Calculated properties

Q: What does AFQMC on the volume (with the RPA's size correction and r2SCAN+rVV10's curve) give for CsZnSb (P-6m2, hexagonal)?
A: The volume by AFQMC is 35.58 Å³ per atom.

Task: estimate the LDA against the same mixture result for Li5Nd3C2 (P4/mmm) (compare: mixture).
Answer: energy in LDA above the mixture of its competing phases 42 meV per atom

Q: What does r2SCAN give for Cs3BiF6 (Fm-3m, cubic)?
A: The volume is 26 Å³/atom.

Q: What does r2SCAN+rVV10 give for CdInGaTe4 (I-4)?
A: The density is 5.64 g/cm³, the energy above competing phases is 9 meV/atom and the cohesive energy is 2.88 eV/atom.

Q: What does PBE give for W2Ni3Be (P63/mmc)?
A: The volume is 12 Å³/atom.

Q: What does r2SCAN+U, with Eu²⁺ and U = 5 eV give for Eu2AlTaO6 (Fm-3m, cubic)?
A: The position of the lowest empty 4f level by r2SCAN+U is 12.5 eV and the position of the highest filled 4f level by r2SCAN+U is 1.8 eV.

Q: What does r2SCAN give for KSrNbTcO6 (P4/nmm, tetragonal)?
A: The density is 5.45 g/cm³, the energy above competing phases is -16 meV/atom and the cohesive energy is 5.86 eV/atom.

Q: What does r2SCAN give for Ni3VTe4 (P-43m)?
A: The largest atomic moment is 1.01 μB, the magnetisation is 0.15 T, the size of the spin polarisation at Fermi level is 18 % and the lead of parallel spins over the best other order is 12 meV per magnetic atom.

Task: estimate the r2SCAN result for TiBeSi (Pnma, orthorhombic).
Answer: shear modulus 122 GPa and Young's modulus 287 GPa

Q: What does r2SCAN+U give for FeAsO4 (P3_121, trigonal)?
A: The formation energy is -1.5 eV/atom.
In experiments on FeAsO4 (P21/c), the formation enthalpy is -899 kJ/mol (298.15 K, calorimetry).

Task: estimate the r2SCAN+U result for Mn4O5(OH)3 (Pm).
Answer: net magnetic moment 0.5 μB/atom

Task: estimate the r2SCAN+rVV10 result for rhombohedral AgBiSe2 (R-3m).
Answer: density 8.08 g/cm³, energy above competing phases -10 meV/atom and cohesive energy 3.11 eV/atom
Measurements on AgBiSe2 (room-temperature phase, hexagonal, P-3m1) find a density of 7.94 g/cm³ (298 K, X-ray).